Q: What does GGA-PBEsol give for a substitutional Sb impurity at the Pb site in SnPbSSe (space group R3m, no. 160) (1-in-7 replacement)?
A: The ΔE_sub is 1.13 eV.

Task: estimate the GGA-PBEsol result for MoW2Si6 (space group C2/m, no. 12).
Answer: cell parameter a 8.451 angstrom, b 3.198 angstrom, unit-cell edge length c 9.606 angstrom, ρ 8.737 g/cm3, ⟨dNN⟩ 2.592 angstrom and β angle of the conventional unit cell 112.3 deg

Q: What does HSE give for Nb2S5 (space group Pmmn, no. 59) (remark: doubtful: the step to a band edge, which was taken from another method's bands, may not hold here)?
A: The computed Eg^dir is 1.341 eV.

Q: What does r²SCAN give for the (100) surface of Cu2Ni (space group Immm, no. 71) (3.7 Å slab) (remark: doubtful)?
A: The mean density of states in a window of roughly ±0.2 eV centred on EF is 0.797 states/eV per atom.

Task: estimate the PET-OMat-S (machine-learned potential) result for Si6SnGe5 (space group P31m, no. 157).
Answer: K0 68 GPa

Q: What does GGA-PBEsol give for the (11-20) surface of SnCdSb2 (space group R3m, no. 160) (4.6 Å slab)?
A: The ⟨dNN⟩ is 2.748 angstrom, the film thickness measured between the outermost atomic centers is 3.327 angstrom and the closest atom–atom distance is 2.741 angstrom.

Task: estimate the revPBE result for Sn2SiGe3N8 (space group Pm, no. 6).
Answer: electron effective mass 0.24 m_0

Task: estimate the HSE result for a slab model of the (110) surface of gallium phosphide (GaP) (thickness: approx. 8 Å).
Answer: computed bandgap energy 1.89 eV

Task: estimate the MACE-MPA-0+D3(BJ) (machine-learned potential) result for a neutral O vacancy in CsAgO (space group I4/mmm) (36-atom cell, from the pure elements).
Answer: ΔEf 3.29 eV

Task: estimate the optB88-vdW result for the (001) surface of rock-salt indium nitride (space group Fm-3m, no. 225) (4.7 Å slab).
Answer: surface energy σ 0.99 J/m²

Q: What does GGA-PBE give for the (010) surface of Sn2Pb3S5 (space group C2/m, no. 12) (8.4 Å slab)?
A: The ⟨dNN⟩ is 2.694 angstrom, the film thickness measured between the outermost atomic centers is 6.649 angstrom and the closest atom–atom distance is 2.638 angstrom.

Q: What does GGA-PBE give for the (10-10) surface of NiAs-type chromium antimonide (6.8 Å slab) (remark: doubtful: it includes the strain energy of another functional's geometry)?
A: The surface energy σ is 0.91 J/m².

Task: estimate the GGA-PBE result for Ga2PSb (space group C2, no. 5).
Answer: cell parameter a 5.853 angstrom, b 5.840 angstrom, unit-cell edge length c 5.894 angstrom, ρ 4.816 g/cm3, ⟨dNN⟩ 2.496 angstrom and Sb–neighbour distance averaged over the 4 closest atoms 2.632 angstrom

Task: estimate the GGA-PBEsol result for a freestanding sheet of Sn2HfTe4SSe.
Answer: computed bandgap energy 0.00 eV

Q: What does GGA-PBEsol give for the (11-20) surface of w-boron nitride (6.4 Å slab) (remark: doubtful: it includes the strain energy of another functional's geometry)?
A: The surface energy σ is 2.55 J/m².

Q: What does r²SCAN give for a (10-10) film of TiCrSb2 (about 14 Å thick, with Bi for the outermost Sb) (remark: doubtful)?
A: The mean density of states in a window of roughly ±0.2 eV centred on EF is 0.426 states/eV per atom, the electron spin polarization in an energy window around EF is -33.52 % and the max. atomic spin moment ms is 3.255 μB.

Q: What does GGA-PBE give for the (100) surface of TiTaSi2 (space group Cmmm, no. 65) (3.6 Å slab)?
A: The vacuum work function is 3.62 eV.

Q: What does GGA-PBE give for ScLaAs2O8 (space group I-4m2, no. 119)?
A: The Hill-averaged shear modulus GH is 39.27 GPa, the Hill Young's modulus EH is 105.4 GPa, the highest Γ-point phonon frequency of the simulation cell is 849.5 cm⁻¹, the energy relative to the composition-weighted average of LaAsO4 and ScAsO4 in their I41/amd forms is 63.39 meV per atom, the Poisson's ratio νH in the Hill approximation is 0.342 and the polycrystalline longitudinal elastic wave velocity vl is 5.941 km/s.

Task: estimate the GGA-PBE result for the (100) surface of SnSb (space group P4/mmm) (18.6 Å film).
Answer: computed bandgap energy 0.00 eV
Experiment gives bulk SnSb (alloy, R-3m) a band gap of 0 eV (metallic, no gap).

Task: estimate the WC result for the (10-10) surface of ZnCu (space group R-3m, no. 166) (5.3 Å slab).
Answer: computed bandgap energy 0.00 eV
Measurements on bulk ZnCu (Pm-3m) find a band gap of 0 eV (metallic, no gap).

Task: estimate the LDA result for a slab model of the (10-10) surface of zirconium nitride (ZrN) (thickness of about 8 Å, with substitution of the outermost N by P).
Answer: mean density of states in a window of roughly ±0.2 eV centred on EF 0.456 states/eV per atom

Q: What does r2SCAN+rVV10 give for the neutral Pb self-interstitial in lead bromide (PbBr2) (space group P3m1, no. 156) (36-atom cell, Br-rich growth conditions)?
A: The ΔEf is 5.16 eV.

Task: estimate the r²SCAN result for the (010) surface of SnSiO4 (space group Cmmm, no. 65) (6.5 Å slab).
Answer: surface energy σ 1.22 J/m²

Q: What does MACE-MPA-0 (machine-learned potential) give for cubic SrSnO3 (space group Pm-3m)?
A: The highest Γ-point phonon frequency of the simulation cell is 773.9 cm⁻¹.